When unstrained MnFe2Si (L2_1, Fm-3m) is measured, the saturation moment per atom is 0.583 μB. MnFe2Si (Fm-3m) (+1% biaxial strain in the (001) plane) was studied in r²SCAN, where its magnetization M equals 1.61 μ_B/atom. RuSn8 (No. 189) was studied in vdW-DF2, where its density of electronic states g(E) within roughly 0.2 eV on either side of the Fermi level equals 0.748 states/eV per atom. Within HSE, Co3MoNi2Pt2 (No. 115) (at 4 GPa) is found to have a calculated E_gap of 0.00 eV. Within r²SCAN+D4, Ba2Au6Tl5In (Pm) is found to have a density of electronic states g(E) within roughly 0.4 eV on either side of the Fermi level of 0.375 states/eV per atom. Cu4Cd2SnSiS2Se6 (Cm) (+3% uniaxial strain along [001]) was studied in HSE, where its maximum first-shell Sn–neighbour separation r_max equals 2.541 Å and its strain averaged over the two transverse directions equals -1.092 %. Al3As6Ga4InSb2 (No. 8) (+1.2% uniaxial strain along [100]) was studied in PET-MAD-S 1.6 (machine-learned potential), where its atomic volume equals 25.2 A^3/atom. Ta3Ti (No. 225) was studied in r²SCAN, where its atomic volume equals 17.8 A^3/atom. Within r²SCAN+rVV10, Al4CoNb2 (No. 8) is found to have a magnetization M of 0.22 μ_B/atom. As4Si3 (No. 215) (-4.5% uniaxial strain along [111]) was studied in r²SCAN, where its atomic volume equals 21.0 A^3/atom. Within WC, Ni3OsPt4 (No. 139) is found to have a magnetization M of 0.24 μ_B/atom. Within vdW-DF-C09, CuRh4Sb3Sr2 (No. 115) (remark: doubtful: it includes the strain energy of another functional's geometry) is found to have a formation energy of -0.54 eV atom⁻¹. VPdPt (Fddd) was studied in DFT-LDA, where its calculated E_gap equals 0.00 eV. FeGe2MnY (No. 119) (+1.5% biaxial strain in the (001) plane) was studied in GGA-PBEsol, where its atomic volume equals 16.1 A^3/atom. Within r²SCAN, NiRhRu4 (No. 156) (at 7.5 GPa) is found to have a lattice constant a of 2.662 Å, a cell parameter along the c axis of 12.53 Å, a crystallographic density D_x of 12.22 g/cm³, an average nearest-neighbor distance ⟨d_NN⟩ of 2.566 Å, a shortest Rh–neighbor distance in the first coordination shell of 2.627 Å and a maximum first-shell Rh–neighbour separation r_max of 2.675 Å. C6H14N4O4S2 (P-1) was studied in r²SCAN+D3(BJ), where its calculated E_gap equals 2.70 eV. Within r²SCAN+D3(BJ), In3Te4 (No. 166) (-1.6% uniaxial strain along [1-100]) is found to have a density of electronic states g(E) within roughly 0.2 eV on either side of the Fermi level of 0.192 states/eV per atom, an elastic strain energy of 1.554 meV per atom and a σ (uniaxial, tension positive) of -1.024 GPa. Measurements on unstrained C18H10Cl2O2S2 (P-1) find a volume of 11.20 Å³/atom (130 K, diffraction). C18H10Cl2O2S2 (No. 2) (-2.4% uniaxial strain along [100]) was studied in PET-MAD-S 1.6+D3(BJ) (machine-learned potential), where its atomic volume equals 11.0 A^3/atom. Measurements on unstrained Mn3O6W (R-3) find a volume of 11.96 Å³/atom (diffraction). Mn3O6W (No. 148) (-0.5% uniaxial strain along [11-20]) was studied in r²SCAN (remark: not the ground state), where its atomic volume equals 11.8 A^3/atom. Within GGA-PBEsol, As3Ga2K2 (No. 14) (+1.5% uniaxial strain along [100]) is found to have a directionally averaged hole effective mass (harmonic mean) of 0.360 m₀, an elastic strain energy of 1.136 meV per atom and a σ (uniaxial, tension positive) of 0.944 GPa. Within r²SCAN0, PbS4Te2Zn5 (No. 146) is found to have an optical absorption threshold at 10 per micron of 4.372 eV, a reflectance at 589 nm of 17.94 %, a refractive index at 589 nm of 2.470, an imaginary refractive index (589 nm) of 0.000, a refractive index at 193 nm of 2.849 and an imaginary refractive index (193 nm) of 2.089. BaHTeI (P63mc) was studied in GGA-PBEsol, where its lowest optical phonon frequency at Γ (imaginary shown as negative) equals 28.79 cm⁻¹, its one-third of the trace of the high-frequency dielectric tensor equals 4.431, its n_∞ (orientational average) equals 2.105 and its birefringence (n_e − n_o) equals -0.069. Within SOGGA, Na4P2Zn (No. 166) is found to have a formation energy of -0.29 eV atom⁻¹. Ge2H8NO2P (No. 14) was studied in HSE06+D3, where its mean radius of the first coordination shell around the germanium site equals 1.525 Å. Lu2NiO4 (No. 69) was studied in HISS, where its magnetization M equals 0.00 μ_B/atom.